Computed values

| Formula | Symmetry | Method | Result | lab value |
|---|---|---|---|---|
| Sr3As4 | Fdd2 | HSE | computed least direct gap 1.40 eV | - |
| SrCaGe | Pnma | HSE | computed least direct gap 0.88 eV; computed band gap with spin-orbit coupling 0.86 eV | - |
| KSrP3O9 | P-1 | HSE | computed least direct gap 7.52 eV | - |
| Li2Cd2O3 | C2/m | HSE | computed least direct gap 1.82 eV | - |
| K2MgH4 | I4/mmm | HSE | computed least direct gap 4.92 eV | - |
| mullite-type Bi2Fe4O9 | - | HSE | computed least direct gap 3.60 eV; density 6.36 g/cm³; energy above competing phases -17 meV/atom | density 6.51 g/cm³ (orthorhombic, ceramic); Bi2Fe4O9 (Pbam): smallest direct gap 2.8 eV (film, optical) |
| BeCdSn2As4 | I-4 | r²SCAN | computed least direct gap 0.44 eV | - |
| BaHf(BO3)2 | R-3c | HSE | computed least direct gap 6.59 eV; computed band gap with spin-orbit coupling 6.59 eV | - |
| Na2Pb3S4 | C2/c | r²SCANh | computed least direct gap 2.34 eV; computed band gap with spin-orbit coupling 1.90 eV; density 4.43 g/cm³; energy above competing phases 63 meV/atom | - |
| Ag2CdGeSe4 | I-4 | HSE | computed least direct gap 1.17 eV; density 5.56 g/cm³; energy above competing phases -13 meV/atom | - |
| ZnAlBS4 | I-4 | HSE | computed least direct gap 4.11 eV | - |
| beta-Ga2Se3 | Cc | HSE | computed least direct gap 2.10 eV; density 4.90 g/cm³; energy above competing phases -16 meV/atom | band gap 1.98 eV (β, 300 K, electrical) |
| CaLuCuS3 | Cmcm | HSE | computed least direct gap 2.54 eV; density 5.15 g/cm³; energy above competing phases -1 meV/atom | - |
| BaSb2Se4 | P21/c | HSE | computed least direct gap 1.93 eV | - |
| Ga3SiCN3 | Pm | HSE | computed least direct gap 3.85 eV; computed band gap with spin-orbit coupling 3.84 eV | - |
| Sr2Sc2(B2O5)(BO3)2 | P-1 | HSE | computed least direct gap 6.50 eV | - |
| rock salt barium polonide | - | HSE | computed least direct gap 2.54 eV | - |
| Ca3Y4O9 | R32 | HSE | computed least direct gap 5.39 eV | - |
| ordered Mg0.25Zn0.75S | P-43m | HSE | computed least direct gap 3.51 eV; density 3.51 g/cm³; energy above competing phases 14 meV/atom | Mg0.25Zn0.75S (alloy, P63mc): band gap 3.95 eV (film, 300 K, optical transmission) |
| aluminium thiophosphate | P-42c | HSE | computed least direct gap 4.12 eV | - |
| LuTa7O19 | P-6c2 | HSE | computed least direct gap 4.88 eV | - |
| Ca4N2S | Cmcm | HSE | computed least direct gap 2.06 eV | - |
| BaBe2(PO4)2 | P-3m1 | HSE | computed least direct gap 6.85 eV | - |
| K2B2S7 | C2/c | HSE | computed least direct gap 3.84 eV | - |
| ordered ZnSe0.2S0.8 | I-4m2 | HSE | computed least direct gap 3.05 eV | - |
| Sr5Cr3F19 | P1 | HSE | computed least direct gap 4.65 eV | - |
| Cs2BeO2 | P21/c | HSE | computed least direct gap 4.18 eV; computed band gap with spin-orbit coupling 4.13 eV | - |
| post-perovskite aluminium oxide | - | HSE | computed least direct gap 6.49 eV | Al2O3 (α (sapphire), R-3c): band gap 8.8 eV |
| KIF4 | I4/mcm | HSE | computed least direct gap 4.51 eV | - |
| Mg3Nb6O11 | P-3m1 | HSE | computed least direct gap 1.71 eV; density 5.72 g/cm³; energy above competing phases -24 meV/atom | - |
| yttrium indate | P63cm | HSE | computed least direct gap 3.90 eV | - |
| BaAl2Te2Se2 | Cccm | HSE | computed least direct gap 3.38 eV | - |